We ran r2SCAN on NiAs-type AlP [P6_3/mmc] (under an applied pressure of 4 GPa) and found that its atomic volume is 15.5 Å³/atom. When rhombohedral Zr2B [R3m] is calculated with r2SCAN, the atomic volume is 17.1 Å³/atom. We ran SOGGA on trigonal Cd4Hg2SeTe5 [P3m1] and found that its atomic volume is 33.0 Å³/atom. When TaTiW4Mo2 [P-4m2] is calculated with r2SCAN, the atomic volume is 16.0 Å³/atom. When monoclinic Ga2S2Te [Cc] is calculated with PBEsol, the atomic volume is 25.1 Å³/atom. We ran LDA on BaCu2In [R-3m] and found that its atomic volume is 23.4 Å³/atom. We ran r2SCAN on tetragonal AgPtSc [I4mm] and found that its atomic volume is 17.7 Å³/atom. When cubic AgAuZrMg [F-43m] is calculated with PET-OMat-S (machine-learned potential), the atomic volume is 19.1 Å³/atom. We ran HSE06 on orthorhombic AlIn3PAs3 [Pmm2] (under an applied pressure of 2 GPa) and found that its atomic volume is 25.5 Å³/atom. When orthorhombic Cu3Ir [Pmmm] is calculated with PET-OMAD-S (machine-learned potential), the atomic volume is 12.2 Å³/atom. We ran SCAN on tetragonal TaTiSi [P4/nmm] and found that its atomic volume is 16.3 Å³/atom. We ran PBEsol on monoclinic Ga4N2PAs [Pm] and found that its atomic volume is 16.0 Å³/atom. When trigonal Sc2CH2 [P-3m1] (under biaxial strain of +0.5% in the (0001) plane) is calculated with WC, the atomic volume is 10.5 Å³/atom. When monoclinic GaAlSe3 [Cc] is calculated with HISS, the atomic volume is 27.8 Å³/atom. We ran PET-MAD-S 1.6 (machine-learned potential) on tetragonal ZnCd3Se4 [P-4m2] and found that its atomic volume is 27.2 Å³/atom. We ran r2SCAN on rhombohedral ZnSiN2 [R3m] and found that its atomic volume is 10.5 Å³/atom. We ran r2SCAN on monoclinic Li2SiSe3 [Cc] and found that its atomic volume is 22.9 Å³/atom. We ran SOGGA11 on MgCdHg2S4 [I-42m] and found that its atomic volume is 27.3 Å³/atom. We ran PET-OMat-S (machine-learned potential) on orthorhombic Mo2Sn2CGe3 [Pmm2] and found that its atomic volume is 21.1 Å³/atom. When monoclinic GaTeCl [P2_1/m] is calculated with HSE06+D3, the atomic volume is 31.7 Å³/atom. In experiments on GaTeCl (Pnnm), the volume is 28.80 Å³/atom (diffraction). When zinc-blende HgSe [F-43m] is calculated with OFR2, the atomic volume is 29.1 Å³/atom. When it is measured, the volume is 27.98 Å³/atom (diffraction). When trigonal In5AlAs3Bi3 [P3m1] (-1% [11-20] uniaxial strain) is calculated with PET-OMat-S+D3(BJ) (machine-learned potential), the atomic volume is 32.2 Å³/atom. When orthorhombic Y2Si3 [Imm2] is calculated with rSCAN, the atomic volume is 21.4 Å³/atom. We ran MACE-MPA-0 (machine-learned potential) on AuAg4Sb [P2/m] and found that its atomic volume is 19.3 Å³/atom.